DFT results

Compound	Space group	Functional	Remark	V/N [A^3/atom]	experimental value
triclinic Cu2HgSiS2TeSe	P1	PBEsol	-	21.5	-
Sc2ZrAlSi	P4/mmm	PET-OMAD-S (machine-learned potential)	-	23.4	-
monoclinic La4Fe4Si3Ge5	Cm	SevenNet-0 (machine-learned potential)	-	19.0	-
orthorhombic Ti3TaW4	Cmm2	PBEsol	-	15.9	-
RbAu3Si	R3m	r2SCAN	-	23.4	-
CoPt	P21/m	PBEsol	-	12.9	CoPt (P4/mmm): volume 13.34 Å³/atom (diffraction)
YbPtSb	F-43m	PET-OMat-S (machine-learned potential)	-	23.4	-
tetragonal Ba2SrMnS4O2	I4/mmm	PBEsol	-	22.0	-
monoclinic Ni2Cu3Al2In3	Cm	MACE-MPA-0 (machine-learned potential)	-	15.7	-
monoclinic CsAuTe2Se	C2/c	r2SCAN	-	37.9	-
tetragonal Ni2RhAl4	I4/mmm	PBEsol	-	13.7	-
NbPtAu	Cmcm	SevenNet-l3i5 (machine-learned potential)	-	17.0	-
tetragonal HoRh2B2C	I4/mmm	PET-OMat-S (machine-learned potential)	not the ground state	12.3	-
rhombohedral In2ZrI6	R-3	rVV10	-	40.6	-
orthorhombic Sr3SSe2	Immm	r2SCAN	-	29.8	-
orthorhombic Ta3NbO8F4	Pmm2	PBEsol	-	15.2	-